Computed values

compound	space group	case	theory	result	lab value
NbMo2Se4Te2	-	Te_{Se}^{0} (next to 2 Mo and 1 Nb) in a sheet, 27-atom cell	HSE06	density of states within about 0.4 eV of the Fermi energy 0.342 states/eV per atom	-
TiPt5	Cmmm	-	PBEsol	formation energy per atom -0.63 eV per atom	-
BaRh6Ge4	P-6m2	-	HSE06	density of states within about 0.4 eV of the Fermi energy 0.291 states/eV per atom	-
(100)-oriented V2AgO6 surface	P-1	13.8 Å film	PBEsol	net magnetization 0.08 μ_B/atom	-
(100)-oriented Nb6NiCu surface	I4/mmm	4.6 Å film	WC	E_vac − EF 4.03 eV	-
(11-20)-oriented SrCoSeO6 surface	P312	4.9 Å film	HSE06	computed band gap Eg 2.80 eV	-
RhPdCuAl	F-43m	Cu_{Rh}^{0}, 32-atom cell, from the pure elements	PBEsol	ΔEf 0.75 eV	-
IrRh8	I4/mmm	(001) surface, 7.6 Å film	PBEsol	surface energy per unit area 2.98 J/m^2	-
BaIrRhO6	P312	F_{i}^{0}, 27-atom cell	PBEsol+DMFT	maximum dynamically screened moment of a d shell in the paramagnetic state 0.079 μB; instantaneous d-shell moment (maximum over sites) 1.320 μB	-
Mg2B	P-3m1	-	PBEsol	density of states within about 0.4 eV of the Fermi energy 0.297 states/eV per atom; GH 42.99 GPa; VRH-averaged elastic modulus E 106.0 GPa; elastic tensor component C11 182.3 GPa; elastic tensor component C12 32.03 GPa; elastic tensor component C13 22.55 GPa	-
BaZrF6	Cmme	-	r2SCAN	volume per atom 14.9 Å3/atom	volume = 15.02 Å³/atom (293 K, diffraction)
Sc4Zn3Al	R-3m	Sc_{Zn}^{0} (site 1 of 2), 32-atom cell	r2SCAN	density of states within about 0.4 eV of the Fermi energy 0.822 states/eV per atom	-